K3SbO4 in P2/c; HSE06; calculated smallest direct band-gap energy E_g,dir 3.97 eV
BaAsS3 in P2_1/c; HSE06; calculated smallest direct band-gap energy E_g,dir 2.71 eV
MgZn3Te4 (magnesium zinc telluride) in Pnma; HSE06; calculated smallest direct band-gap energy E_g,dir 2.44 eV [experiment: MgZn3Te4 (alloy, F-43m): band gap 2.4 eV (UV-vis-NIR transmittance)]
SnO2 (tin oxide) in P-3m1; HSE06; calculated smallest direct band-gap energy E_g,dir 3.45 eV [experiment: SnO2 (P42/mnm): band gap 3.6 eV (bulk)]
ThOS in P4/nmm; HSE06; calculated smallest direct band-gap energy E_g,dir 2.00 eV; density 8.80 g cm⁻³; ΔE vs. competing phases -99 meV per atom [experiment: optical gap 2.22 eV (at an unstated temperature, by optical absorption, on a single crystal), density 8.78 g/cm³ (PbFCl type, X-ray density)]
Li2SiF6 in P42/mnm; HSE06; calculated smallest direct band-gap energy E_g,dir 10.82 eV
KYF4 (potassium yttrium fluoride) in P4/mmm; HSE06; calculated smallest direct band-gap energy E_g,dir 9.21 eV
LuAgTe2 (lutetium silver telluride) in P3m1; HSE06; calculated smallest direct band-gap energy E_g,dir 2.48 eV
Cs3NbO4 (cesium niobium oxide) in P2_1/m; r2SCAN; calculated smallest direct band-gap energy E_g,dir 4.33 eV
AgCuI2 (silver copper iodide) in P-4m2; HSE06; calculated smallest direct band-gap energy E_g,dir 2.40 eV
PbGeS3 in P21/c; HSE06; calculated smallest direct band-gap energy E_g,dir 2.88 eV [experiment: band gap 2.4 eV (monoclinic)]
NpO3 (neptunium oxide) in P4/mmm; r2SCAN; calculated smallest direct band-gap energy E_g,dir 1.24 eV